Simulation summary

Calculations on the ordered Zr0.5Ti0.5Si (100) surface [Pmn21] (3.7 Å thin film) with GGA-PBEsol yield a vacuum work function of 4.08 eV.
Calculations on a sheet of ZrTe2 [P-3m1] (2 layers) with DFT-LDA yield a vacuum work function of 5.16 eV.
Calculations on the SnAl2 (0001) surface [P6222] (13.0 Å thin film) with r2SCAN+SOC yield a vacuum work function of 4.04 eV.
With GGA-PBEsol, we obtain for the TiNbGe4 (110) surface [F222] (8.6 Å thin film) a vacuum work function of 4.13 eV.
Calculations on a film, in (100) orientation, of Na3Sn (with a thickness of about 10 Å) with GGA-PBEsol yield a vacuum work function of 2.96 eV.
Calculations on the BaSn5 (11-20) surface [P6/mmm] (5.3 Å thin film) with r²SCAN yield a vacuum work function of 3.46 eV.
Calculations on the AuGe2 (311) surface [Fm-3m] (3.7 Å thin film) with DFT-LDA yield a vacuum work function of 4.94 eV.
Calculations on the CaAg (010) surface [Cmcm] (17.1 Å thin film) with DFT-LDA yield a vacuum work function of 1.90 eV.
With r²SCAN, we obtain for the Pt2NiCd (010) surface [C2/m] (4.1 Å thin film) a vacuum work function of 4.72 eV.
Calculations on the (110) surface of WGeSi [I4mm] (11.6 Å film) with GGA-PBE yield a vacuum work function of 4.33 eV.
Calculations on the ordered Si1.5Sn0.5C (11-20) surface [P3m1] (7.0 Å thin film) with rev-vdW-DF2 yield a vacuum work function of 4.46 eV.
Calculations on the (100) surface of Mo2AsP [Pmn21] (9.8 Å film) with WC yield a vacuum work function of 4.25 eV.
With r²SCAN, we obtain for the ordered Hf0.5Zr0.5N (11-20) surface [P-6m2] (4.8 Å thin film) a vacuum work function of 3.79 eV.
With GGA-PBEsol, we obtain for the NaAgCo2O4 (010) surface [C2/m] (4.3 Å thin film) a vacuum work function of 3.98 eV.
With GGA-PBEsol, we obtain for the NiCu2 (110) surface [C2/m] (9.9 Å thin film) a vacuum work function of 4.64 eV.
Calculations on the (110) surface of L10 NiFe [P4/mmm] (8.9 Å film) with GGA-PBE yield a vacuum work function of 4.56 eV.
With GGA-PBEsol, we obtain for a (111) film of Au3Cu (about 9 Å thick, with Mg for the outermost Au) a vacuum work function of 4.16 eV.
With GGA-PBEsol, we obtain for the fcc Ag (111) surface (7.2 Å thin film) a vacuum work function of 4.64 eV. Experimentally, it has a work function of 4.5 eV (single crystal, (111) face, 298 K, UPS secondary electron cutoff).
Calculations on the (110) surface of TiTaSi4 [F222] (4.1 Å film) with GGA-PBEsol yield a vacuum work function of 4.18 eV.
With WC, we obtain for the (010) surface of TiPtSi2 [P21/m] (5.6 Å film) a vacuum work function of 4.32 eV.
With r²SCAN, we obtain for the D03 Fe3Al (110) surface (4.0 Å thin film) a vacuum work function of 4.77 eV.
Calculations on the (11-20) surface of NiAs-type CrSb [P63/mmc] (8.0 Å film) with GGA-PBE yield a vacuum work function of 4.59 eV.
Calculations on a film, in (10-11) orientation, of Te (with a thickness of about 15 Å) with GGA-PBEsol yield a vacuum work function of 5.17 eV.
With GGA-PBE, we obtain for the LaRhSi3 (100) surface [I4mm] (8.6 Å thin film) a vacuum work function of 3.95 eV.
Calculations on the MoRu (11-20) surface [P-6m2] (5.5 Å thin film) with GGA-PBEsol yield a vacuum work function of 4.44 eV.
With DFT-LDA, we obtain for the NbW (010) surface [Cmmm] (11.2 Å thin film) a vacuum work function of 4.87 eV.
With r²SCAN, we obtain for the ordered Zr0.5Ti0.5C (11-20) surface [R-3m] (8.0 Å thin film) a vacuum work function of 3.71 eV.
Calculations on the (010) surface of Sn2Si2Ge3C [Cm] (7.8 Å film) with GGA-PBE yield a vacuum work function of 4.28 eV.
Calculations on the (010) surface of HfZrH4 [C2/m] (3.5 Å film) with GGA-PBE yield a vacuum work function of 2.78 eV.
With GGA-PBE, we obtain for the (010) surface of Pt3S2Se4 [C2/m] (22.2 Å film) a vacuum work function of 5.07 eV.
Calculations on an atomically thin sheet of MoTe2 [P21/m] (2 layers thick) with PBE+D3(BJ) yield a vacuum work function of 4.43 eV. Experimentally, MoTe2 (1T' (monoclinic), P21/m) has a work function of 4.5 eV (film, UPS).
Calculations on the (11-20) surface of BeZrB [P-6m2] (6.8 Å film) with DFT-LDA yield a vacuum work function of 3.86 eV.